Simulation summary

According to SevenNet-0 (machine-learned potential), Mg6PAs3 (R-3m) has a volume of 23.6 Å³ per atom.

At the non-SCC DFTB+LJ (tight binding) level, C5Si (P3m1) (biaxial ε_∥ = +0.75%, (0001) plane) shows a volume of 7.9 Å³ per atom.

According to DFT-PBEsol, NaCuSe (P4/nmm) has a volume of 18.4 Å³ per atom. Experiment gives it a volume of 19.11 Å³/atom (diffraction).

At the DFT-r2SCAN level, ordered Al2Hf0.5Ti0.5O5 (Amm2) (biaxial ε_∥ = +2.4%, (001) plane) shows a volume of 10.9 Å³ per atom.

According to GFN1-xTB (tight binding), Ti3SeS2 (P-6m2) (+0.5% uniaxial strain along [0001]) has a volume of 16.5 Å³ per atom.

According to SevenNet-l3i5 (machine-learned potential), calcite lutetium orthoborate (R-3c) has a volume of 11.4 Å³ per atom. As measured, it has a volume of 11.31 Å³/atom (diffraction).

At the DFT-PBE level, AlBInN3 (P3m1) shows a volume of 10.8 Å³ per atom.

According to EAM (force field), Cu7Ni (Cmmm) (pressurized to 16 GPa) has a volume of 10.6 Å³ per atom.